- β-PtAl: HSE calculated bandgap 0.00 eV; vs experiment: PtAl (cubic chiral B20 (FeSi type), P213): band gap 0 eV (metallic, no gap)
- Ti₄CoSn (P4/mcc, #124): HSE calculated bandgap 0.00 eV
- V₆AlN (R3̄, #148): SevenNet-0 (machine-learned potential) average volume per atom 12.9 Å3/atom
- Cs₂LiIrBr₆ (112̄0) surface (P3̄m1, #164), 7.4 Å thick layer: GGA-PBEsol ionization energy 5.12 eV
- SnSi₇ (P2₁/m, #11), neutral Si vacancy (V_Si) (site 6 of 7), supercell of 32 atoms: GGA-PBEsol average DOS within approximately ±0.4 eV of the Fermi level 0.171 states/eV per atom
- Zr₃Ti₃Sn₂Si (P6̄2m, #189), Hf substitutional on Zr (Hf_Zr), substitution level 1/9: HSE12s average DOS within approximately ±0.4 eV of the Fermi level 0.440 states/eV per atom
- Cd₃Hg₃SeTe₅ (P3m1, #156), neutral interstitial Se (Seᵢ), 36-atom simulation cell, with respect to the elemental phases: HSE (remark: doubtful: it includes the strain energy of another functional's geometry) E_form 0.82 eV
- YAlSi (P31m, #157), neutral O interstitial (Oᵢ), supercell of 27 atoms: HSE average DOS within approximately ±0.4 eV of the Fermi level 0.318 states/eV per atom
- RuIrPd (P3m1, #156): DFT-LDA average DOS within approximately ±0.2 eV of the Fermi level 1.079 states/eV per atom
- Sr₉Al₈SnSi₁₈ (P1, #1), pair in the middle configuration: r²SCAN average DOS within approximately ±0.4 eV of the Fermi level 0.186 states/eV per atom
- SrLa₂HfO₆ (R3, #146), neutral Sr vacancy (V_Sr), supercell of 40 atoms: SCAN+rVV10 M_tot per cell 2 μB, largest local spin magnetic moment μ_spin 0.265 μB
- WC-type tungsten mononitride, Y substitutional on W (Y_W), substitution level 1/18: vdW-DF3-opt1 (remark: doubtful: the cells may differ in a second way, such as a distortion that only some of them made, so their differences needn't come from the stated change) average DOS within approximately ±0.4 eV of the Fermi level 0.420 states/eV per atom